DFT results

Compound  Space group  Case  Functional  Cell volume per atom [Å³/atom]  observed
NbFeP  F-43m  -  DFT (PBEsol)  13.9  -
Sc2Sn2O7  Fd-3m  -  MACE-MPA-0 (machine-learned potential)  12.1  -
ordered Ga0.5Al0.5Sb  Cm  -  r2SCAN meta-GGA  29.2  -
ordered Ta0.4Nb0.6C  Amm2  -  PET-OMAD-S (machine-learned potential)  11.3  -
ordered Sn0.75Si0.25O2  P2  -  DFT (PBE)  11.3  -
AuInSe2  P3m1  -  DFT-LDA  26.7  -
C40 TaSi2  -  -  MACE-MPA-0 (machine-learned potential)  14.5  volume = 14.47 Å³/atom (diffraction)
VPtSi  F-43m  -  MACE-MPA-0 (machine-learned potential)  16.1  -
Ni3Pd  Pmmn  magnetic ordering: ferromagnetic  DFT (PBE)  12.1  -
NaBi  P4/mmm  -  DFT (PBEsol)  27.7  -
CdZnSSe  P3m1  -  PBE+D3(BJ)  23.8  -
rutile RhO2  -  uniaxial strain ε = +0.75% along [110]  DFT-LDA  10.1  -